Computed values

Formula	Symmetry	Case	Method	Remark	Result	lab value
Nb8Rh	Fmmm	-	DFT-PBEsol	-	lowest optical phonon at the zone centre (negative if imaginary) 122.5 cm⁻¹	-
cubic perovskite BaTiO3	-	under biaxial strain of -2.4% in the (001) plane	DFT-PBEsol	doubtful	hole mass (harmonic mean over directions) 1.136 m_e	-
tetragonal LaZrPd6	#123	-	rSCAN	doubtful: it includes the strain energy of another functional's geometry	formation energy -0.84 eV per atom	-
orthorhombic Zr2Al3	#43	under biaxial strain of -2% in the (001) plane	DFT-r2SCAN	-	volume 18.1 Å³ per atom	-
orthorhombic Ba2ZnPBi	#36	-	DFT-PBEsol	-	formation energy -0.81 eV per atom	-
SnTeSe4	C2/m	-	HSE03	-	calculated band gap 0.54 eV	-
beta-CsPbBr3	-	-1% [100] uniaxial strain	DFT-HSE06	-	volume 41.2 Å³ per atom	unstrained CsPbBr3 (Pnma): volume = 39.83 Å³/atom (diffraction)
tetragonal CaCrRh2	#123	under 6 GPa	DFT-HSE06	-	density of states within about 0.2 eV of the Fermi level 0.452 states/eV per atom; spin polarisation near the Fermi level 33.90 %; largest spin moment on one atom 2.977 μB	-
cubic HfCrRuAl	#216	collinear uudd ordering	DFT-PBEsol	-	largest spin moment on one atom 2.456 μB; energy relative to the parallel start 170.4 meV per Cr atom; density of states within about 0.4 eV of the Fermi level 0.532 states/eV per atom	-
Rb3VTe4	I-43m	-	DFT-PBEsol	doubtful	mean electronic relative permittivity 6.593; long-wavelength refractive index (mean over directions) 2.568	-
C24H20ClNO2Se2	P-1	-	mTASK	doubtful	mean electron effective mass 6.41 electron masses	-
triclinic K2Ag2TiS4	#1	-	MACE-MPA-0 (machine-learned potential)	-	formation energy -0.90 eV per atom	-
SrZrN2	R-3m	-	SevenNet-0 (machine-learned potential)	-	lowest optical phonon at the zone centre (negative if imaginary) 72.69 cm⁻¹	-
YSc4N5	R-3m	-	DFT-r2SCAN	-	calculated band gap 0.34 eV	-
PtCuAl2	Imm2	-	DFT-r2SCAN	-	calculated band gap 0.00 eV	-
Sn2Pb2SSe3	P3m1	at 3 GPa	DFT-PBEsol	-	mean electron effective mass 0.16 electron masses	-
rhombohedral FePd4Si2	#166	-	PET-OMat-S (machine-learned potential)	without LO-TO splitting	highest zone-center phonon frequency 281 cm⁻¹	-
SnSi7C2Ge6	R3m	-1.6% biaxial strain in the (0001) plane	BEEF-vdW	-	calculated band gap 0.00 eV	-
monoclinic C14H8O2	#14	under 1 GPa	r2SCAN+D3(BJ)	-	volume 8.9 Å³ per atom	C14H8O2 (P21/c) at ambient pressure: volume = 9.96 Å³/atom (diffraction)
orthorhombic Nb2W2CN2	#44	constrained to the Nb2Cr2CN2 lattice	DFT-HSE06	-	calculated band gap 0.00 eV	-
orthorhombic Al3NbO7	#62	-	DFT-r2SCAN	-	volume 12.7 Å³ per atom	-
orthorhombic CrNi3Al2	#65	ferromagnetic alignment	DFT-PBEsol	-	largest spin moment on one atom 2.475 μB; density of states within about 0.4 eV of the Fermi level 0.675 states/eV per atom; spin polarisation near the Fermi level 6.60 %	-
tetragonal NiZrGeAs	#129	under 2 GPa	PBEsol+DMFT	-	calculated band gap 0.00 eV	-
HgSiSe	P21/m	-	DFT-r2SCAN	-	reflectance at 589 nm 62.79 %; refractive index at 193 nm 1.094; extinction coefficient at 193 nm 1.575	-